DFT results

| Crystal | Symmetry | System | Functional | Remark | Result | expt. |
|---|---|---|---|---|---|---|
| H4AsF | P63mc, No. 186 | - | GGA-PBE | - | average electron effective mass 0.59 m_e | - |
| GeSiCSn | Cm, No. 8 | - | r²SCAN | - | calculated band gap 0.00 eV | - |
| ordered InTe0.25Se0.25S0.5 | Fmm2, No. 42 | - | r²SCAN | doubtful: the gap is so narrow that the bands may be inverted | average electron effective mass 0.41 m_e | - |
| Ti2CN | R-3m | +1.2% uniaxial strain along [1-100] | GGA-PBE | - | calculated band gap 0.00 eV | - |
| ordered Zr0.25Ti0.75O2 | P-4m2, No. 115 | under 12 GPa pressure | mBJ | - | calculated Eg^dir 3.328 eV | - |
| sinoite (Si2N2O) | - | uniaxial strain ∥ [001]: +2% | GGA-PBEsol | - | volume 12.2 Å³ per atom | unstrained Si2N2O (Cmc21): volume = 11.76 Å³/atom (diffraction) |
| zinc-blende CdTe | F-43m | - | GGA-PBE | - | calculated Eg^dir 0.590 eV | band gap = 1.44 eV |
| YRu3Si2 | P6/mmm | -1.5% biaxial strain in the (10-10) plane | PET-MAD-S 1.6 (machine-learned potential) | - | strain energy 7.645 meV atom⁻¹; half-trace of the in-plane stress tensor (compression negative) -5.220 GPa | - |
| InGa2Bi3 | P3m1, No. 156 | (0001) biaxial strain, ε = -1.6% | GGA-PBE | - | volume 34.8 Å³ per atom | - |
| InAl2BN4 | Cm, No. 8 | - | MACE-MPA-0 (machine-learned potential) | - | volume 10.6 Å³ per atom | - |
| CaWO3 | Pm-3m | - | GGA-PBEsol | - | K0 215 GPa | - |
| YAl4N5 | I4/m, No. 87 | - | GGA-PBEsol | - | elastic constant C13 129.5 GPa; elastic constant C33 324.9 GPa; elastic constant C44 147.4 GPa; Poisson's ratio (Hill) 0.228; polycrystalline longitudinal elastic wave velocity vl 9.559 km s⁻¹; aggregate shear-wave velocity VS 5.673 km s⁻¹ | - |
| Sn3Si7 | I-4m2 | +0.75% uniaxial strain along [001] | r²SCAN | - | volume 24.1 Å³ per atom | - |
| delta-AuSn | - | - | PET-OMat-S (machine-learned potential) | without LO-TO splitting | top zone-centre optical mode 153 cm^-1 | - |
| FePtNi2 | Pmma, No. 51 | uniaxial strain ∥ [100]: +2.4% | EAM (force field) | - | strain energy 2.353 meV atom⁻¹; longitudinal stress in uniaxial tension (+) or compression (−) 2.398 GPa | - |
| HfSi | Cmmm, No. 65 | - | GGA-PBEsol | - | density of states within about 0.2 eV of the Fermi energy 0.405 states/eV per atom | - |
| ZrSiC2 | P3m1 | P3m1 order with 38% unlike pairs | PET-OMat-S (machine-learned potential) | - | formation enthalpy -0.02 eV atom⁻¹ | - |
| ordered In0.5Al0.5N | P3m1, No. 156 | (0001) biaxial strain, ε = -0.75% | DFT-LDA | without LO-TO splitting | top zone-centre optical mode 730 cm^-1 | - |
| Na6CSe | P-6m2 | on the lattice of Na6CTe | GGA-PBE | - | density of states within about 0.2 eV of the Fermi energy 0.247 states/eV per atom | - |
| NbSSe | P3m1, No. 156 | - | GFN1-xTB (tight binding) | - | density of states within about 0.4 eV of the Fermi energy 1.057 states/eV per atom | - |
| Ta2Nb2CN3 | P3m1 | - | SCAN | - | density of states within about 0.2 eV of the Fermi energy 0.250 states/eV per atom | - |
| ordered LiGa0.5Al0.5O2 | C2/m, No. 12 | (001) biaxial strain, ε = -1% | SevenNet-l3i5 (machine-learned potential) | - | strain energy 1.384 meV atom⁻¹; half-trace of the in-plane stress tensor (compression negative) -2.580 GPa | - |
| ordered LaPd2Ga1.5Al1.5 | P6/mmm, No. 191 | (10-10)-plane biaxial strain: +2%, cell clamped out of plane | PET-OMat-S (machine-learned potential) | - | strain energy 10.40 meV atom⁻¹; half-trace of the in-plane stress tensor (compression negative) 4.225 GPa | - |
| Ge6C5 | C2/m, No. 12 | - | MACE-MPA-0 (machine-learned potential) | - | lowest zone-centre optic mode frequency (negative when imaginary) -262.0 cm^-1 | - |